HSE06+D3(BJ) run on rhombohedral WSnS4 (R3m, #160) finished: calculated minimum direct band gap = 1.639 eV, hole effective mass (harmonic mean over directions) = 0.683 m_e
vdW-DF3-opt2 run on trigonal Sn2HfSe6 (P-3m1, #164) finished: calculated minimum direct band gap = 0.864 eV
HISS run on tetragonal Cu2SrSiS4 (I-42m, #121), +3.6% (001) biaxial strain, out-of-plane dimension fixed finished: calculated minimum direct band gap = 3.094 eV, strain energy per atom = 25.07 meV per atom, average of the two in-plane principal stresses (tension taken as positive) = 5.093 GPa [lab value: unstrained Cu2SrSiS4 (P31): smallest direct gap = 3.4 eV (powder, diffuse reflectance)]
HSE06+D3(BJ) run on monoclinic InSbSeTe2 (C2/m, #12) (remark: doubtful: the gap is so narrow that the bands may be crossed or inverted) finished: calculated minimum direct band gap = 0.199 eV